{"compound": "CrRh₅", "space_group": "Cmmm, #65", "method": "PBEsol", "cell parameter a [Å]": 3.759, "unit cell dimension b [Å]": 11.25, "c-axis length [Å]": 3.772, "mass per unit volume [g/cm³]": 11.79, "average distance from each atom to its closest neighbor [Å]": 2.620}
{"compound": "Ca₂N₂Br", "space_group": "C2/c, #15", "system": "+0.5% isotropic strain within the (010) plane", "method": "r2SCAN", "cell parameter a [Å]": 14.49, "unit cell dimension b [Å]": 3.920, "c-axis length [Å]": 6.573, "mass per unit volume [g/cm³]": 3.430, "average distance from each atom to its closest neighbor [Å]": 2.029, "d_min(Ca–first shell) [Å]": 2.237}
{"compound": "C6H8N2O3", "space_group": "C2/c", "method": "r2SCAN+D3(BJ)", "cell parameter a [Å]": 18.54, "unit cell dimension b [Å]": 3.629, "c-axis length [Å]": 20.12, "mass per unit volume [g/cm³]": 1.557, "average distance from each atom to its closest neighbor [Å]": 1.097, "∠(a, c) of the conventional cell [°]": 100.2, "expt.": "a = 18.747, b = 3.813, c = 20.481 Å (single crystal, 298 K, single-crystal X-ray diffraction, on the paper's own axes)"}
{"compound": "Ni₅GeSi", "space_group": "P4/mmm, #123", "system": "-1% isotropic strain within the (110) plane", "method": "r2SCAN", "cell parameter a [Å]": 3.619, "c-axis length [Å]": 6.073, "mass per unit volume [g/cm³]": 8.230, "average distance from each atom to its closest neighbor [Å]": 2.318, "d_min(Ni–first shell) [Å]": 2.254, "longest Ni bond length in the first coordination shell [Å]": 2.687}